CdZnTe₂ (P3m1)
functional: bond-order (force field)
atomic volume: 30.7 Å³ per atom

FeCl2 (P42/mnm)
functional: MACE-MPA-0 (machine-learned potential)
remark: not the ground state
atomic volume: 22.3 Å³ per atom
observed: FeCl2 (R-3m): volume = 21.91 Å³/atom (diffraction)

Fe₃Co₂Ni (Cmmm)
functional: PBE
atomic volume: 11.5 Å³ per atom

HfSn₂SiO₈ (P1̄)
functional: PBE
atomic volume: 10.5 Å³ per atom